DFT results

Calculations on cubic caesium silver bismuth chloride ((111) plane strained biaxially by -1.2%) with DFT-r2SCAN yield a calculated band gap of 2.14 eV. In the lab, unstrained Cs2AgBiCl6 (elpasolite (double perovskite), Fm-3m) shows a band gap of 2.77 eV (powder, indirect).

With optB88-vdW, we obtain for Ga3Al3NAs5 (Pmm2) (-1.6% biaxial strain in the (001) plane) a calculated band gap of 0.44 eV.

With DFT-HSE06, we obtain for rutile SnO2 (P42/mnm) (+1.5% biaxial strain in the (110) plane) a calculated band gap of 2.12 eV. Measurements on unstrained SnO2 (P42/mnm) find a band gap of 3.6 eV (bulk).

With DFT-PBE, we obtain for an isolated sheet of In6TeSSe4 (uniaxial ΔL/L0 = +1.6% along the in-plane direction orthogonal to a shortest lattice vector) a calculated band gap of 1.33 eV.

With DFT-r2SCAN, we obtain for monoclinic Sn3TeSSe4 (Cm) a calculated band gap of 0.64 eV.

With rVV10, we obtain for tetragonal Fe4Co3Ni (I4/mmm) ((100) plane strained biaxially by +1.2%) a calculated band gap of 0.00 eV.

With DFT-HSE06, we obtain for cubic MgY2S4 (Fd-3m) (at the lattice parameters of MgSc2S4) a calculated band gap of 2.53 eV. Measurements on unstrained MgY2S4 (monoclinic) find a band gap of 2.38 eV.

Calculations on orthorhombic Ta2NbPSe10 (Pmm2) with DFT-HSE06 yield a calculated band gap of 0.00 eV.

With BLYP, we obtain for tetragonal YSc2N3 (I4/mmm) ((001) plane strained biaxially by +1.6%) a calculated band gap of 0.22 eV.

With DFT-r2SCAN, we obtain for Co3Ni4Si4 (P3m1) a calculated band gap of 0.00 eV.

With DFT-PBEsol, we obtain for an isolated sheet of SnSe2 (stannic selenide) a calculated band gap of 0.73 eV.

With revPBE, we obtain for monoclinic Pb3ZrTi2O9 (Pm) ((001) plane strained biaxially by +1.5%) a calculated band gap of 2.07 eV.

Calculations on CuAu-ordered Ga0.5In0.5Sb with MS2 (remark: doubtful: so small a gap may close between the k-points) yield a calculated band gap of 0.02 eV. As measured, Ga0.5In0.5Sb (alloy, F-43m) has a band gap of 0.34 eV.

With DFT-HSE06, we obtain for monoclinic ordered Hf0.5Ti0.5O2 (Pc) (+3.6% uniaxial strain parallel to [010]) a calculated band gap of 4.36 eV. Experiment gives Hf0.5Ti0.5O2 (orthorhombic, Pbcn) an optical gap of 3.42 eV (nanostructure, nanocrystalline sputtered film, allowed indirect transition, optical transmission).

With DFT-PBE, we obtain for rutile titanium(IV) oxide a calculated band gap of 1.82 eV. Experimentally, TiO2 (P42/mnm) has a band gap of 3.0 eV (rutile).

With mBJ, we obtain for Ga2BSbAs2 (P3m1) a calculated band gap of 1.32 eV.

With DFT-HSE06, we obtain for an isolated sheet of HfZrS3Se a calculated band gap of 1.40 eV.

Calculations on rhombohedral KBe2BO3F2 (R32) (+0.8% uniaxial strain parallel to [11-20]) with mBJ yield a calculated band gap of 10.10 eV. In the lab, unstrained KBe2BO3F2 (R32) shows an optical gap of 8.43 eV (UV absorption edge).

Calculations on rhombohedral CrPt3Si4 (R3) with DFT-HSE06 yield a calculated band gap of 0.00 eV.

Calculations on Zn2SeTe (R3m) (+2% uniaxial strain along [0001], other dimensions held) with PBE0@PBE yield a calculated band gap of 2.00 eV. Experimentally, unstrained ZnSe0.5Te0.5 (alloy, F-43m) has a band gap of 2.3 eV.

Calculations on TiMnPb2Si2 (C2/m) with DFT-PBEsol yield a calculated band gap of 0.00 eV.

Calculations on cubic BaTiO3 (Pm-3m) (-3% biaxial strain in the (110) plane) with DFT-HSE06 yield a calculated band gap of 2.94 eV. When unstrained BaTiO3 (Pm-3m) is measured, the band gap is 3.41 eV (thermal gap from high-temperature equilibrium conductivity (above 600 C), conductivity minimum vs PO2).

Calculations on trigonal TiVMoN3 (P3m1) (pressurized to 6 GPa) with DFT-r2SCAN yield a calculated band gap of 0.00 eV.

Calculations on trigonal ordered Ga0.5Al0.5N (P3m1) with GW (G0W0@PBE) yield a calculated band gap of 4.11 eV.